As measured, unstrained AlN (P63mc) has a volume of 10.43 Å³/atom (diffraction). wurtzite AlN [P63mc] (-0.5% uniaxial strain along [0001]) was studied in revTPSS, where its atomic volume equals 10 Å³ per atom.